With r²SCAN-L, we obtain for LaCoGe3 in I4mm (+2% biaxial strain in the (001) plane) a DOS within ~0.2 eV of E_F of 0.418 states/eV per atom. With DFT (PBEsol), we obtain for Ta₂Nb₂C₅ in Cm (biaxial ε_∥ = -2.4%, (001) plane) a DOS within ~0.2 eV of E_F of 0.391 states/eV per atom, an E_strained − E_unstrained of 26.89 meV/atom and an avg. in-plane stress (+ = tension) of -15.15 GPa. With hybrid DFT (HSE06), we obtain for HfTaW₂Si₄ in Pmmm a DOS within ~0.2 eV of E_F of 0.423 states/eV per atom. Calculations on Nb₂RuCo₃ in R3̄m with DFT (PBEsol) yield a DOS within ~0.2 eV of E_F of 1.486 states/eV per atom. Calculations on Fe₃Ge in Pm3̄m (uud state) with AM05 yield a DOS within ~0.2 eV of E_F of 1.762 states/eV per atom, an avg. Fermi velocity v_F of 1.407 10⁵ m/s, a spin polarisation near the Fermi level of 1.75 %, a largest on-site spin moment of 1.843 μB and a total energy with respect to the ferromagnetically initialised state of 194.1 meV per Fe atom. When Fe3Ge (Pm-3m) is measured, the ordered moment is 2.2 μB (for Fe, by magnetisation measurements). With DFT (PBEsol), we obtain for V₃NP in I4/mcm (in the unit cell of Cr₃NP) a DOS within ~0.2 eV of E_F of 0.803 states/eV per atom. With DFT (PBEsol), we obtain for Nb₂W₃Pt in Cmmm a DOS within ~0.2 eV of E_F of 0.994 states/eV per atom. Calculations on Ti3Au5 in P4/mmm (+0.75% shear strain between [001] and [100]) with DFT (PBEsol) (remark: doubtful: the run may have ended in a false, metastable or unconverged electronic or spin state) yield a DOS within ~0.2 eV of E_F of 0.926 states/eV per atom and a largest on-site spin moment of 0.000 μB.